As measured, unstrained BaTiO3 (R3m) has a volume of 12.84 Å³/atom (diffraction). When rhombohedral BaTiO3 (+1.5% biaxial strain in the (0001) plane) is calculated with rigid-ion Morse (force field) (remark: doubtful), the volume is 13 Å³ per atom.